Compound, Symmetry, Method, Bulk elastic modulus [GPa], experimental value
ordered PbS₀.₅Se₀.₅, "R-3m, no. 166", MACE-MPA-0 (machine-learned potential), 46, -
rock-salt TaC, -, DFT (LDA), 360, bulk modulus 344 GPa (room-temperature experiment of Brown et al. 1966)
ordered Ba₀.₅Ca₀.₅Sb₂, "Pm, no. 6", PET-OMat-S (machine-learned potential), 31, -
Al₃SbAs₂, "Imm2, no. 44", PET-OMat-S (machine-learned potential), 60, -
wurtzite SiGe, P63mc, DFT (LDA), 86, -
ordered HfPtS₃.₅Se₀.₅, "Cm, no. 8", PET-MAD-S 1.6 (machine-learned potential), 44, -
LiZn₇, "P-6m2, no. 187", MACE-MPA-0 (machine-learned potential), 58, -
SrPbTi₂O₆, "P4mm, no. 99", DFT-PBE, 73, -
B₄AlNAs₄, "R3m, no. 160", SevenNet-0 (machine-learned potential), 133, -
WZ InP, -, DFT-PBEsol, 67, InP (F-43m): bulk modulus 71.1 GPa
rock-salt ZrC, Fm-3m, PET-OMat-S (machine-learned potential), 218, "bulk modulus 220 GPa (single crystal, 298 K)"
B2 PdAl, -, DFT-PBE, 155, -
SnSi3O8, Pmm2, DFT-PBE, 232, -
ScIn₂AlO₆, "P-6m2, no. 187", r²SCAN+rVV10, 190, -
AuB3O6, C2, DFT-PBE, 88, -
LaAgO₂, "R-3m, no. 166", SevenNet-l3i5 (machine-learned potential), 95, -
bcc K, -, DFT-PBE, 4, bulk modulus 3.2 GPa (experimental value quoted from Kittel's table)
Be2Cd2SeTe3, R3m, PET-MAD-S 1.6 (machine-learned potential), 47, -
GdPt₃, "Pm-3m, no. 221", MACE-MPA-0 (machine-learned potential), 180, -
ScSbSe₂Te, "P2/m, no. 10", PET-MAD-S 1.6+D3(BJ) (machine-learned potential), 32, -
Ag, -, DFT-PBE, 85, bulk modulus 101 GPa
ordered Ga₀.₂Al₀.₈P, "Imm2, no. 44", MACE-MPA-0 (machine-learned potential), 92, -
SnCuO₂, "P4mm, no. 99", DFT (LDA), 40, -
AlB2-type ScB₂, -, rev-vdW-DF2, 192, "bulk modulus 196 GPa (powder, high-pressure X-ray diffraction)"